Simulation summary

crystal	space group	functional	incompressibility [GPa]	measured
Nd$_3$AsSe$_3$	P2$_1$3	r2SCAN+rVV10	76	-
copper indium telluride (CuInTe$_2$)	Pmc2$_1$	r2SCAN+rVV10	52	CuInTe2 (I-42d): bulk modulus 45 GPa (at room temperature)
GaTaW$_8$Se$_3$S$_{15}$	P-3m1	r2SCAN+rVV10	42	-
ScAs$_2$I$_9$	P1	r2SCAN+rVV10	15	-